First-principles data

When Th4Ge3 (R-3m) is calculated with r²SCAN, the density is 9.02 g/cm³, the energy above competing phases is 132 meV/atom, the cohesive energy is 5.72 eV/atom and the states at Fermi level is 0.39 per eV per atom. When BeGa2Te4 (I-4) is calculated with phonons at Γ and the response to a field (r2SCAN+rVV10), the static permittivity, as AMSET was given it is 11.3 and the polar phonon's effective energy is 26 meV. When SrZnGeSe₄ (I222, orthorhombic) is calculated with r²SCAN, the magnetic moment is 0.0 μB per atom. We ran r2SCAN, averaged at 300 K on Sb₂OS₂ (P4/nmm, tetragonal) and found that its mean hole mass is 0.06 mₑ. When SnSb₂Te₄ (R3̄m, rhombohedral) is calculated with r2SCAN+rVV10, the volume is 33 Å³ per atom. Experiment gives it a volume of 31.94 Å³/atom (diffraction). We ran r2SCAN, static, by perturbation theory on KInBr₄ (Ama2, orthorhombic) and found that its powder's static d is 3.45 pm/V and its static d for like polarisations in the best direction is 4.78 pm/V. We ran r²SCAN on NaBiTi2O6 (Pmm2) and found that its density is 5.66 g/cm³, its energy above competing phases is 1 meV/atom and its cohesive energy is 5.63 eV/atom. In experiments on Na0.5Bi0.5TiO3 (alloy, rhombohedral perovskite, R3c), the density is 6.01 g/cm³ (ceramic, X-ray density, powder XRD Rietveld). We ran Boltzmann equation in PET-OMAD (on a structure that the potential relaxed and DFT didn't) on BiTaO₄ (C2/c, monoclinic) (temperature: 300) and found that its mean lattice thermal conductivity at 300 K by the Boltzmann equation in a learned potential is 3.90 W/(m K), its lattice thermal conductivity in its best direction at 300 K by the Boltzmann equation in a learned potential is 5.00 W/(m K), its lattice thermal conductivity in its worst direction at 300 K by the Boltzmann equation in a learned potential is 3.00 W/(m K), its ratio of the best direction's lattice thermal conductivity to the worst's at 300 K by the Boltzmann equation in a learned potential is 1.65, its mean lattice thermal conductivity with one isotope of each element at 300 K by the Boltzmann equation in a learned potential is 3.90 W/(m K) and its mean width of the phonons, as a share of their frequency, at 300 K by the Boltzmann equation in a learned potential is 3.7 %. We ran r2SCAN+rVV10 on LiZnSb (F4̄3m, cubic) and found that its volume is 20 Å³ per atom. When CsAuCd4As2 (R-3m) is calculated with r²SCAN, the volume is 28 Å³ per atom. When Na₂NiRhGe₂ (P4̄m2, tetragonal) is calculated with r²SCAN, the density is 5.23 g/cm³, the cohesive energy is 3.69 eV/atom and the states at Fermi level is 0.397 per eV per atom. We ran PBEsol on Hf₄Al₃Pb (Pmm2, orthorhombic) and found that its magnetic moment is 0.0 μB per atom. We ran HSE06 on CuGaSi₂As₄ (I4̄2m, tetragonal) and found that its calculated least direct gap is 0.77 eV, its density is 4.80 g/cm³ and its energy above competing phases is 34 meV/atom. When LuScS₂ (P6₃/mmc, hexagonal) is calculated with r²SCAN, the volume is 19 Å³ per atom. We ran r2SCAN+rVV10 on TlOBr (R3̄m, rhombohedral) and found that its volume is 20 Å³ per atom. We ran r²SCAN on YCo₂B₂ (I4/mmm, tetragonal) and found that its phonon-limited resistivity at 300 K is 13 μΩ cm. When tetragonal Mo2B (I4/mcm) is calculated with LDA, the depth of absorption at 30.4 nm by TDDFT is 6.1 nm, the depth of absorption at 58.4 nm by TDDFT is 6.0 nm, the reflectance at 30.4 nm by TDDFT is 3.91 % and the reflectance at 58.4 nm by TDDFT is 40.8 %. We ran r2SCAN+rVV10 with independent particles and HSE06's gap, where absorption reaches 1 per μm on Y6PtI10 (P-1) (remark: by direct transitions alone, 0.14 eV above the indirect gap) and found that its photon energy at which absorption reaches 1 per μm is 1.24 eV. When ScNiGa5 (P4/mmm) is calculated with r2SCAN, from the optical spectrum, the plasma energy of the free electrons is 5.74 eV. We ran r²SCAN on K2ScTcO6 (Fm-3m) and found that its formation energy is -2.3 eV per atom. We ran a learned potential, on a structure that the potential relaxed and DFT didn't on Hf₃Sn (Pm3̄n, cubic) and found that its volume by a learned potential, on a structure that it relaxed and DFT didn't is 21.50 Å³ per atom, its formation energy by a learned potential, on a structure that it relaxed and DFT didn't is -0.278 eV per atom and its energy above rivals by a learned potential, on a structure that it relaxed and DFT didn't is 64 meV per atom. When cubic Ag₂O (Pn3̄m, cubic) is calculated with HSE06, the calculated least direct gap is 1.14 eV. In experiments on it, the band gap is 1.2 eV (approximate value). When beta-SnS (Cmcm) is calculated with HSE06, the calculated least direct gap is 1.11 eV. In the lab, SnS (alpha-SnS, orthorhombic Pnma) shows a smallest direct gap of 1.3 eV (single crystal, 300 K, spectroscopic ellipsometry). When Bi2Se3 (Pnnm) is calculated with r²SCAN, the calculated least direct gap is 1.21 eV and the calculated band gap with spin-orbit coupling is 0.63 eV. In experiments on Bi2Se3 (tetradymite type, R-3m), the band gap is 0.28 eV. In experiments on Bi2Se3 (tetradymite, R-3m), the band gap is 0.27 eV (298 K). When BaCu₃Te₃ (P4/nmm, tetragonal) is calculated with r2SCAN, from the Fermi surface, the mean plasma frequency is 3.53 eV. We ran r²SCAN on Cs2PtHgCd (Immm) and found that its volume is 34 Å³ per atom. When LiIn₃Bi (P4mm, tetragonal) (wavelength: 532, thickness: 10) is calculated with r2SCAN+rVV10, from the optical spectrum, the plasma energy of the free electrons is 6.91 eV. When LaMo₂Si₂B (P4/mmm, tetragonal) is calculated with PBEsol, quasi-harmonic to first order, the mean linear thermal expansion at 300 K by PBEsol is 6.5 10⁻⁶/K, the mean linear thermal expansion from 300 to 1000 K by PBEsol is 7.3 10⁻⁶/K, the mean Grüneisen parameter at 300 K by PBEsol is 1.40 and the thermal pressure coefficient at 300 K by PBEsol is 3.00 MPa/K. When CuGe2P3 (Cc) is calculated with r2SCAN+rVV10 (remark: without LO-TO splitting), the highest zone-center phonon is 403 cm⁻¹. We ran r2SCAN+rVV10 on CuGa₃P₂S₂ (P4̄m2, tetragonal) and found that its volume is 19 Å³ per atom. We ran linear response in PBEsol on BaTl₃ (P6₃/mmc, hexagonal) and found that its electron-phonon coupling λ is 0.80. We ran r2SCAN+rVV10 on CsCd4As2I3 (P-4m2) and found that its density is 5.20 g/cm³, its energy above competing phases is 28 meV/atom and its cohesive energy is 2.29 eV/atom.